Compound & Space group & System & measured & Functional & Result \\
\hline
Mn₅P₃N₈ & P1 & - & - & r²SCAN & volumetric mass density 4.60 g/cm³; cohesion energy 4.58 eV atom⁻¹ \\
antifluorite lithium telluride & Fm3̄m & - & volume 22.93 Å³/atom (diffraction) & r²SCAN & V/N 23 Å^3/atom \\
RbNa₂AuO₂ & Pnnm & - & - & PBE & volumetric mass density 5.02 g/cm³; decomposition energy (negative if stable) -11 meV/atom; cohesion energy 3.11 eV atom⁻¹ \\
Ni₈FeS₈ & Fm3̄m & double counting: fixed, kelvin: 600 & - & PBEsol+DMFT at 600 K with a fixed double counting, paramagnetic & DMFT bandgap E_g in the PM phase 0.0 eV; DMFT mass enhancement 1/Z 1.6; Sommerfeld constant per formula unit calculated within DMFT 60.4 mJ/(mol K²); DMFT long-time local moment along one axis in the paramagnetic state, maximum over sites 1.2 μB; maximum root-mean-square z component of the instantaneous local moment in DMFT 2.17 μB \\